Computed values

Task: estimate the SevenNet-l3i5 (machine-learned potential) result for Ga1 In2 Sb3 (P3m1, no. 156).
Answer: volume 34 Å3/atom

Task: estimate the WC result for B2AsSb (P3m1).
Answer: volume 16 Å3/atom

When SrSe (Fm-3m) is measured, the volume is 30.23 Å³/atom (diffraction).
Q: What does PET-OMat-S (machine-learned potential) give for rocksalt strontium selenide (Fm-3m, no. 225)?
A: The volume is 31 Å3/atom.

Task: estimate the PBE result for BST50 (P4/mmm, no. 123).
Answer: volume 13 Å3/atom

Task: estimate the r2SCAN result for Al1 Ga1 N3 Sc1 (P3m1, no. 156).
Answer: volume 12 Å3/atom

Q: What does PBE give for In1 N2 Y1 (R-3m, no. 166)?
A: The volume is 14 Å3/atom.

Q: What does PET-OMat-S (machine-learned potential) give for Ge2 Si5 (Imma, no. 74)?
A: The volume is 21 Å3/atom.

Q: What does PBEsol give for Ag1 In1 O1 (Cmme, no. 67)?
A: The volume is 18 Å3/atom.

Q: What does r2SCAN give for Pt3NiGe2Si2 (Pm) (+1.2% uniaxial strain along [001])?
A: The volume is 15 Å3/atom.

Measurements on unstrained ZnSiO3 (C2/c) find a volume of 11.05 Å³/atom (diffraction).
Q: What does rigid-ion Morse (force field) give for zinc metasilicate (R32, no. 155) ((0001) in-plane biaxial strain of -1%)?
A: The volume is 9 Å3/atom.

In the lab, Sb (R-3m) shows a volume of 30.20 Å³/atom (diffraction).
Q: What does PET-MAD-S 1.6 (machine-learned potential) give for A7 antimony?
A: The volume is 32 Å3/atom.

Q: What does PBE give for As2 B1 In1 (P-4m2, no. 115)?
A: The volume is 21 Å3/atom.

Q: What does PBEsol give for Pb1 Si3 (P-4m2, no. 115)?
A: The volume is 24 Å3/atom.

Task: estimate the PBE result for BaPt5 (P6/mmm) (-0.5% biaxial strain in the (0001) plane).
Answer: volume 20 Å3/atom

Task: estimate the Stillinger-Weber (force field) result for ordered Hg0.5Zn0.5Se (P3m1, no. 156).
Answer: volume 25 Å3/atom

Task: estimate the PET-OMat-S (machine-learned potential) result for ordered In0.25Al0.75N (P3m1, no. 156) (P = 8 GPa).
Answer: volume 11 Å3/atom

Q: What does SevenNet-l3i5 (machine-learned potential) give for N3 V1 Zr2 (Immm, no. 71)?
A: The volume is 11 Å3/atom.

Q: What does PBE give for ordered GaAs0.25Sb0.75 (P-43m, no. 215)?
A: The volume is 29 Å3/atom.

Task: estimate the PET-OMat-S+D3(BJ) (machine-learned potential) result for Hg2SeTe (P3m1).
Answer: volume 32 Å3/atom

As measured, FeCO3 (R-3c) has a volume of 9.77 Å³/atom (diffraction).
Task: estimate the PBEsol result for siderite (FeCO3) (R-3c) (spins ferromagnetic).
Answer: volume 9 Å3/atom

Task: estimate the LDA result for Ba1 O6 Pb1 Zr2 (Amm2, no. 38).
Answer: volume 14 Å3/atom

Q: What does PBE+D3(BJ) give for Al1 Li1 Sb4 Sn2 (I-4, no. 82) (P = 3 GPa)?
A: The volume is 30 Å3/atom.

Task: estimate the MACE-MPA-0 (machine-learned potential) result for Al1 Ga1 O6 Sc2 (R3, no. 146).
Answer: volume 11 Å3/atom

Q: What does PET-OMat-S (machine-learned potential) give for SnSiGe2 (P31m)?
A: The volume is 26 Å3/atom.

Q: What does r2SCAN give for WMoO6 (P4/nmm)?
A: The volume is 14 Å3/atom.

Q: What does PET-OMat-S+D3(BJ) (machine-learned potential) give for ordered Ga0.625Al0.375Se (P3m1, no. 156) ((0001) in-plane biaxial strain of -2%)?
A: The volume is 24 Å3/atom.

Q: What does r2SCAN give for As1 Ga1 Ni1 (F-43m, no. 216)?
A: The volume is 15 Å3/atom.

Task: estimate the r2SCAN result for ordered In0.6Ga0.4As (R3m, no. 160) ((11-20) in-plane biaxial strain of +1.6%).
Answer: volume 27 Å3/atom

Measurements on LiBr (Fm-3m) at ambient pressure find a volume of 20.81 Å³/atom (diffraction).
Task: estimate the RPBE result for NaCl-type lithium bromide (P = 10 GPa).
Answer: volume 17 Å3/atom

Q: What does PET-MAD-S 1.6+D3(BJ) (machine-learned potential) give for 2H-gallium antimonide?
A: The volume is 28 Å3/atom.

Task: estimate the PBEsol result for Al8 Fe4 Y1 (I4/mmm, no. 139).
Answer: volume 14 Å3/atom

Q: What does PBE give for WMo4 (Fmmm) (+2% biaxial strain in the (001) plane)?
A: The volume is 16 Å3/atom.